{"compound": "Ta3Si", "space_group": "P42/n", "system": "no spin", "method": "r²SCAN+rVV10", "formation energy per atom [eV per atom]": -0.49, "lab value": "Ta3Si (P42/n): formation enthalpy = -154 kJ/mol (298 K)"}
{"compound": "La2Sn2Te", "space_group": "Amm2", "method": "r2SCAN", "formation energy per atom [eV per atom]": -1.15}
{"compound": "FeBeSi", "space_group": "P4/nmm", "method": "r2SCAN", "bulk modulus K [GPa]": 137}
{"compound": "FeHfZrS5", "space_group": "P21/m", "method": "r²SCAN+rVV10", "formation energy per atom [eV per atom]": -1.46}
{"compound": "Mg2NbN3", "space_group": "Cc", "method": "r2SCAN", "formation energy per atom [eV per atom]": -1.22}
{"compound": "AlCr7O12", "space_group": "R3", "method": "r²SCAN+U", "formation energy per atom [eV per atom]": -2.50}
{"compound": "Sr8ON4", "space_group": "F-43m", "method": "r²SCAN+rVV10", "formation energy per atom [eV per atom]": -1.02}
{"compound": "Ge2Se5", "space_group": "C2/c", "system": "treated as non-magnetic", "method": "r²SCAN+rVV10", "ρ [g/cm3]": 4.12, "cohesive energy [eV per atom]": 3.29}
{"compound": "disilver selenide", "space_group": "P42/m", "system": "treated as non-magnetic", "method": "HSE06", "mean atomic volume [Å³/atom]": 26.7, "lab value": "Ag2Se (P212121): volume = 19.80 Å³/atom (diffraction)"}
{"compound": "Hg3(BH4)2Te2", "space_group": "I213", "method": "r²SCAN+rVV10", "ρ [g/cm3]": 6.28, "formation energy with respect to competing phases [meV per atom]": 93, "cohesive energy [eV per atom]": 2.54}
{"compound": "BaCuFeO3", "space_group": "P4/nmm", "method": "r²SCAN+U", "formation energy per atom [eV per atom]": -1.87}
{"compound": "GeRu2O7", "space_group": "P-1", "method": "r²SCAN+rVV10", "mean atomic volume [Å³/atom]": 10.2}
{"compound": "NaLi3Hg2O4", "space_group": "Pm", "method": "r2SCAN", "magnetization M [μB per atom]": 0.00}
{"compound": "TiTa3C", "space_group": "Pm", "method": "r2SCAN", "mean atomic volume [Å³/atom]": 15.4}
{"compound": "BeMn3O4", "space_group": "Pmn21", "method": "r²SCAN+U", "magnetization M [μB per atom]": 0.00}
{"compound": "Cs2CaTe2", "space_group": "Ibam", "method": "r²SCAN+rVV10", "ρ [g/cm3]": 3.80, "formation energy with respect to competing phases [meV per atom]": 46, "cohesive energy [eV per atom]": 3.24}
{"compound": "La3Co4Ni11", "space_group": "Cmmm", "method": "r2SCAN", "bulk modulus K [GPa]": 136}
{"compound": "FeWCl6", "space_group": "Pmma", "method": "r²SCAN+U+rVV10", "maximum magnetic moment on an individual atom [μ_B]": 4.05, "saturation magnetisation μ_0M_s [T]": 0.00, "FM stabilisation energy against the most favourable competing order [meV per magnetic atom]": -147}
{"compound": "Sc2GaTiO5", "space_group": "P63/mmc", "method": "r²SCAN+U", "formation energy per atom [eV per atom]": -2.93}
{"compound": "MoNiIrSi2", "space_group": "I4/mmm", "method": "r2SCAN", "mean atomic volume [Å³/atom]": 13.2}
{"compound": "Co15Ni2Pd", "space_group": "P-62m", "system": "(0001) surface", "method": "r2SCAN", "surface energy σ [J m⁻²]": 1.94}
{"compound": "MnAl3Ge", "space_group": "Pmm2", "method": "r2SCAN", "ρ [g/cm3]": 4.25, "formation energy with respect to competing phases [meV per atom]": 87, "cohesive energy [eV per atom]": 3.67, "density of states at the Fermi level [per eV per atom]": 0.38}
{"compound": "Y4Zr3O12", "space_group": "P-1", "method": "r2SCAN", "formation energy per atom [eV per atom]": -3.84}
{"compound": "Co6Ir", "space_group": "I4/mmm", "method": "r2SCAN", "formation energy per atom [eV per atom]": 0.15}
{"compound": "YMn2Al2C", "space_group": "P4/mmm", "system": "treated as non-magnetic", "method": "r2SCAN", "formation energy per atom [eV per atom]": -0.18}
{"compound": "SrHgSb2O7", "space_group": "Imma", "method": "G0W0 with the Bethe-Salpeter equation (from r²SCAN)", "G0W0-BSE energy of the first direct exciton [eV]": 2.72, "calculated excitonic binding energy entering the optical bandgap [eV]": 0.30}
{"compound": "Sr2ThSe4", "space_group": "Pbam", "method": "r2SCAN", "calculated bandgap energy [eV]": 2.62}
{"compound": "MnGaO3", "space_group": "Pnma", "method": "HSE06", "calculated Eg^dir [eV]": 2.82}
{"compound": "VCu2Bi", "space_group": "I4/mmm", "method": "r²SCAN+rVV10", "ρ [g/cm3]": 9.24, "formation energy with respect to competing phases [meV per atom]": 135, "cohesive energy [eV per atom]": 3.82, "density of states at the Fermi level [per eV per atom]": 0.45}
{"compound": "Mg7Mn5V4O16", "space_group": "P4mm", "method": "r²SCAN+U", "bulk modulus K [GPa]": 167}
{"compound": "Ca4P2O", "space_group": "I4/mmm", "method": "r2SCAN", "mean atomic volume [Å³/atom]": 21.6}
{"compound": "Zr2CrAg", "space_group": "I4/mmm", "method": "r2SCAN", "ρ [g/cm3]": 7.07, "formation energy with respect to competing phases [meV per atom]": 198, "cohesive energy [eV per atom]": 4.31, "density of states at the Fermi level [per eV per atom]": 0.69}